We ran HSE06 on TaHf6 (I4/mmm) and found that its calculated E_gap is 0.00 eV. When AgNi3Ti8 (P4/mmm) is calculated with r2SCAN, the calculated E_gap is 0.00 eV. We ran LDA on Hg6PbMgSe8 (Pm) (remark: doubtful: it includes the strain energy of another functional's geometry) and found that its E_form is -0.31 eV/atom. When Ni2Pt2Co3Mn (P-4m2) is calculated with PBEsol, the bulk elastic modulus is 213 GPa. When PtZrHfSe6 (Cm) is calculated with DD-PBE0, the calculated minimum direct band gap is 1.073 eV. We ran WC on CuGe2SSe2 (P3m1) and found that its calculated E_gap is 0.00 eV. We ran HSE12s on Ti4AlN3 (P63/mmc) (+2% biaxial strain in the (10-10) plane) and found that its volume is 11.3 Å³/atom. Experimentally, unstrained Ti4AlN3 (P63/mmc) has a volume of 11.33 Å³/atom (diffraction). We ran r2SCAN on InNiSc2O6 (R3) and found that its near-Fermi-level density of states (DOS, window half-width ≈ 0.2 eV) is 0.336 states/eV per atom, its spin polarization near E_F is 100 % and its largest atomic spin magnetic moment is 0.994 μB. When Mg2Ge5ZnO8 (P4mm) (at 1 GPa) is calculated with r2SCAN+rVV10, the (V − V_0)/V_0 is -2.558 %. We ran HSE06 on AgNa2P (Cmcm) and found that its calculated E_gap is 1.27 eV. When Cd2Zn3Ga3 (R32) (+1% biaxial strain in the (0001) plane) is calculated with PBEsol, the volume is 17.6 Å³/atom. We ran PBEsol on Pd3TeSe5 (R3) and found that its volume is 20.0 Å³/atom. We ran MACE-MPA-0 (machine-learned potential) on Al4NiCuRu2 (P4mm) and found that its elastic modulus C44 is 96.93 GPa, its Voigt-Reuss-Hill Poisson ratio ν_VRH is 0.268, its longitudinal sound speed in the polycrystalline material is 6.469 km/s, its polycrystalline transverse sound velocity is 3.641 km/s and its elastic Debye temperature θ_D is 511.3 K. When CoCu2I4 (Fmm2) (+1.5% biaxial strain in the (001) plane) is calculated with r2SCAN, the a-axis lattice constant is 8.684 Å, the cell length b is 8.688 Å, the lattice parameter c is 11.58 Å, the calculated density is 5.274 g cm⁻³, the average nearest-neighbor distance is 2.597 Å and the smallest first-neighbour distance of copper is 2.613 Å. We ran MACE-MPA-0 (machine-learned potential) on Ni2Au2W (C2/m) (remark: without LO-TO splitting) and found that its top zone-centre optical mode is 195 cm-1. We ran PBEsol on KSbF6 (Fm-3m) and found that its bulk elastic modulus is 16 GPa. When Cd5HgS4Te2 (P3m1) is calculated with MACE-MPA-0 (machine-learned potential) (remark: without LO-TO splitting), the top zone-centre optical mode is 260 cm-1. When Al3Cr4Hf (P4/mmm) is calculated with HSE06 (remark: doubtful: it relaxed to a cell whose proportions differ from the given one's by over 8%), the volume is 15.7 Å³/atom. We ran r2SCAN on La2Sb (I4/mmm) (+3.6% biaxial strain in the (001) plane, other dimensions held) and found that its average nearest-neighbor distance is 3.385 Å, its smallest first-neighbour distance of antimony is 3.372 Å and its longest Sb bond length in the first coordination shell is 3.490 Å. When B4N3Sb (Amm2) is calculated with r2SCAN, the E_form is -0.19 eV/atom. We ran r2SCAN on ordered Mg0.25Hg0.5Zn0.25Te (P-4m2) (+1% uniaxial strain along [001]) and found that its average electron effective mass is 0.07 m_0. When VSnSe3Te (C2/m) (on the lattice of VPtSe3Te) is calculated with rev-vdW-DF2, the magnetic moment is 0.13 μB/atom. When Al2Ga4As3P3 (P3m1) is calculated with B3LYP, the calculated minimum direct band gap is 2.372 eV. We ran PBEsol on Al4CoPt2 (P4/mmm) and found that its calculated E_gap is 0.00 eV. When ordered BaCuCrTe0.5S2.5 (Pm) is calculated with r2SCAN, the Hill-averaged shear modulus G_H is 32.44 GPa, the Young's modulus E in the Hill approximation is 81.93 GPa, the largest atomic spin magnetic moment is 3.033 μB, the Voigt-Reuss-Hill Poisson ratio ν_VRH is 0.263, the longitudinal sound speed in the polycrystalline material is 4.512 km/s and the polycrystalline transverse sound velocity is 2.559 km/s. When AlNb4 (Fmmm) is calculated with revTPSS, the near-Fermi-level density of states (DOS, window half-width ≈ 0.2 eV) is 0.973 states/eV per atom. We ran WC on ordered IrGa0.2Al0.8 (P4/mmm) and found that its calculated E_gap is 0.00 eV. When ZrNb4 (C2/m) is calculated with PET-OMAD-S (machine-learned potential), the Hill-averaged shear modulus G_H is 17.83 GPa, the Young's modulus E in the Hill approximation is 51.13 GPa, the Voigt-Reuss-Hill Poisson ratio ν_VRH is 0.434, the longitudinal sound speed in the polycrystalline material is 4.255 km/s, the polycrystalline transverse sound velocity is 1.456 km/s and the elastic Debye temperature θ_D is 187.1 K. When NiAs-type AlP (P63/mmc) (-0.75% biaxial strain in the (11-20) plane) is calculated with MS2, the near-Fermi-level density of states (DOS, window half-width ≈ 0.2 eV) is 0.112 states/eV per atom. When Si3C4 (C2/m) is calculated with PBEsol, the hole effective mass (harmonic mean over directions) is 0.447 m_0. When CuAs2O4 (P42/mbc) (+0.75% biaxial strain in the (110) plane) is calculated with PET-OMat-S+D3(BJ) (machine-learned potential), the total energy per atom referenced to zero strain is 0.513 meV/atom and the average in-plane stress (tensile positive) is 0.711 GPa. We ran r2SCAN+D3(BJ) on C2N2Se (Pbca) and found that its hole effective mass (harmonic mean over directions) is 1.938 m_0.